DFT results

| crystal | symmetry | system | theory | result | experiment |
|---|---|---|---|---|---|
| CuCoSi₂ | Pmc2₁, No. 26 | Pt atom occupying a Co lattice site, x_Pt = 12.5% | PBEsol | a-axis lattice constant 3.397 Å; length of lattice vector b 5.643 Å; lattice constant c 5.176 Å; mean dopant–neighbour distance over the 6 closest atoms 2.438 Å; atomic volume change ΔΩ/Ω0 2.014 % | - |
| NiCo₃Si₄ | R3, No. 146 | - | PBEsol | a-axis lattice constant 6.214 Å; lattice constant c 7.647 Å | - |
| In₄Se₃S | P3m1, No. 156 | - | PBE+D3(BJ) | a-axis lattice constant 3.998 Å; lattice constant c 16.48 Å | - |
| theta-Al₂O₃ | C2/m, No. 12 | - | PBEsol | a-axis lattice constant 11.83 Å; length of lattice vector b 2.923 Å; lattice constant c 5.641 Å | a = 11.854, b = 2.904, c = 5.622 Å (neutron powder diffraction, on the paper's own axes) |
| Nb₂Ta₂BC | P3̄m1, No. 164 | - | LDA | a-axis lattice constant 3.101 Å; lattice constant c 9.892 Å; ρ_calc 11.50 g cm⁻³; average nearest-neighbor distance 2.196 Å; shortest interatomic distance 2.174 Å | - |
| Ti₂SrBaO₆ | P4mm, No. 99 | Zr atom occupying a Ti lattice site (6-fold site), 1/6 substitution | PBE | a-axis lattice constant 4.000 Å; lattice constant c 8.183 Å; mean dopant–neighbour distance over the 6 closest atoms 2.090 Å; atomic volume change ΔΩ/Ω0 2.249 % | - |
| ScInN₂ | P3m1, No. 156 | (0001) biaxial strain, ε∥ = -1% | PBEsol | a-axis lattice constant 3.500 Å; lattice constant c 5.531 Å | - |
| PtCdF₆ | R3̄, No. 148 | In atom occupying a Pt lattice site, 1/4 substitution | PBE | a-axis lattice constant 5.395 Å; lattice constant c 14.80 Å; mean dopant–neighbour distance over the 6 closest atoms 2.098 Å; atomic volume change ΔΩ/Ω0 4.416 % | - |